{"formula": "Heusler Ru2MnSi", "xc": "r2SCAN+D3", "E_f [eV/atom]": -0.60}
{"formula": "γ-CuTi-type ZrAg", "xc": "r2SCAN0", "E_f [eV/atom]": -0.12}
{"formula": "rock-salt NiO", "xc": "GGA-PBEsol", "E_f [eV/atom]": -0.64, "experimental value": "formation enthalpy = -1.27 eV/atom (NaCl type, 298 K)"}
{"formula": "Li(H2SeO3)(HSeO3)", "sg": "Pc", "xc": "GGA-PBEsol", "E_f [eV/atom]": -1.13, "experimental value": "formation enthalpy = -1371.7 kJ/mol, or -1.1847 eV/atom (single crystal, 298.15 K, solution calorimetry)"}
{"formula": "Lu5Sn3", "sg": "P63/mcm", "xc": "PET-OMat (a learned potential that was trained on PBE), at its own relaxed structure and not DFT's", "E_f [eV/atom]": -0.68}
{"formula": "δ-CsPbI3", "sg": "Pnma", "xc": "r²SCAN", "E_f [eV/atom]": -1.21, "experimental value": "formation enthalpy = -538.9 kJ/mol (solution calorimetry in DMSO)"}
{"formula": "α-Zn3P2", "sg": "#137", "xc": "vdW-DF2", "E_f [eV/atom]": -0.24, "experimental value": "formation enthalpy = -165.3 kJ/mol, or -0.34271 eV/atom (298 K)"}
{"formula": "Ag6Mo10O33", "sg": "#2", "xc": "RPBE", "remark": "it relaxed far from the starting structure", "E_f [eV/atom]": -1.52}
{"formula": "orthorhombic PdSe2", "sg": "#61", "xc": "GGA-PBE", "E_f [eV/atom]": -0.29}
{"formula": "antifluorite Li2S", "sg": "#225", "xc": "HSEsol", "E_f [eV/atom]": -1.47, "experimental value": "formation enthalpy = -441.4 kJ/mol, or -1.525 eV/atom (298.15 K)"}
{"formula": "rhombohedral TiF3", "sg": "R-3c", "xc": "BEEF-vdW, with its ensemble's spread", "E_f [eV/atom]": -3.45, "experimental value": "formation enthalpy = -1435 kJ/mol, or -3.718 eV/atom (298 K)"}
{"formula": "Ba4B11O20F", "sg": "#36", "xc": "BEEF-vdW", "E_f [eV/atom]": -2.71}
{"formula": "HgF2", "sg": "#225", "xc": "vdW-DF3-opt2", "E_f [eV/atom]": -1.49, "experimental value": "formation enthalpy = -422.58 kJ/mol (298 K)"}
{"formula": "Cs2TeI6", "sg": "#225", "xc": "MS2", "E_f [eV/atom]": -0.88}
{"formula": "NdPt2", "sg": "Fd-3m", "xc": "BEEF-vdW", "E_f [eV/atom]": -1.03, "experimental value": "formation enthalpy = -293.8 kJ/mol, or -1.015 eV/atom (powder, direct synthesis calorimetry)"}
{"formula": "InSb2Se4Br", "sg": "#12", "xc": "r2SCAN+D3", "E_f [eV/atom]": -0.51}